Crystal, Symmetry, System, Functional, Remark, Result, experimental value
CsSc₁₂Te₁₅, P-62m, -, r2SCAN+rVV10, -, density 4.90 g/cm³; energy above competing phases 35 meV/atom; cohesive energy 4.58 eV/atom; states at Fermi level 0.31 per eV per atom, -
RbAl₆O₂N₅(001) slab, P-4m2, -, r2SCAN+rVV10, -, surface energy 0.6 J/m², -
PbS2, I4/mcm, -, rev-vdW-DF2, -, volume 24 Å³ per atom, -
Pr₉In₂As₈, R-3m, -, r2SCAN+rVV10, -, formation energy -1.6 eV per atom, -
NaCoTiO₄(010) slab, Pmmn, "alternative slab cut, spin polarization off", DFT (r2SCAN), may be polar, surface energy 1.4 J/m², -
CaLaSc3RuSn2, P4/mmm, -, DFT (r2SCAN), -, shear modulus 40 GPa; Young's modulus 100 GPa, -
LiCu2PSe4, I-4, -, "the study of doping limits (r2SCAN, against HSE06's band edges)", -, n-type doping limit below the conduction-band bottom 0.75 eV, -
Ce₂Si₃, Imm2, -, DFT (r2SCAN), -, largest atomic moment 0.94 μB; magnetisation 0.00 T; size of the spin polarisation at Fermi level 0.00 %; lead of parallel spins over the best other order -10 meV per magnetic atom, -
Ca₂MgTe₃, C2/m, -, DD-RSH-CAM with spin-orbit coupling, -, computed excess of the least direct gap over the band gap by DD-RSH-CAM 0.52 eV, -
YPt₈Cu₄, I4/mmm, -, DFT (r2SCAN), -, shear modulus 52 GPa; Young's modulus 144 GPa, -
LaCu₄Ag(110) slab, F-43m, -, DFT (r2SCAN), -, surface energy 1.3 J/m², -
Ba₈Ta₁₆O₃₁, I4/mmm, -, DFT (r2SCAN), -, net magnetic moment 0.0 μB per atom, -
NiPt₃Si, Pmma, -, DFT (r2SCAN), -, density 15.38 g/cm³; energy above competing phases 100 meV/atom; cohesive energy 5.67 eV/atom; states at Fermi level 0.55 per eV per atom, -
MgGe4Te2, R-3m, -, r2SCAN+rVV10, -, volume 26 Å³ per atom, -
LaP₃N₆, Pa-3, -, an estimate of Ce³⁺'s light (r2SCAN+U ΔSCF and a learned potential's force constants), -, estimated Stokes shift of Ce³⁺ 0.18 eV; estimated width of each of Ce³⁺'s two emission bands at 300 K 174 meV, -
RbSc₃O₅(101) slab, Pnma, -, DFT (r2SCAN), -, ionization potential 4.3 eV, -
Cs₃In(O₂)₃, R32, -, hybrid DFT (HSE06), -, computed band gap 4.4 eV, -
CaMgTe₂, R-3m, -, DD-r2SCANH with spin-orbit coupling, -, computed band gap 2.7 eV, -
CsCl-type MgRh(310) slab, Pm-3m, -, r2SCAN+rVV10, -, work function 3.9 eV, -
NdScO3, Pnma, (010) surface, the study of adsorption in HSE06 (starting from r2SCAN's structures), -, adsorption energy of OH by HSE06 1.00 eV, -
Ti₅Ru₈Ge₃, Pm-3m, -, DFT (r2SCAN), -, net magnetic moment 0.0 μB per atom, -
BiSb₃S₆, P2₁/m, -, r2SCAN+rVV10, -, net magnetic moment 0.0 μB per atom, -
2H-tungsten(IV) sulfide, -, -, hybrid DFT (HSE06), -, computed band gap 1.5 eV, "band gap = 1.4 eV (layered van der Waals crystal, 300 K, ionic liquid-gated ambipolar transistor transfer curves)"
Li₂MgCl₄, Fd-3m, -, r2SCAN+rVV10, -, bulk modulus 36 GPa, -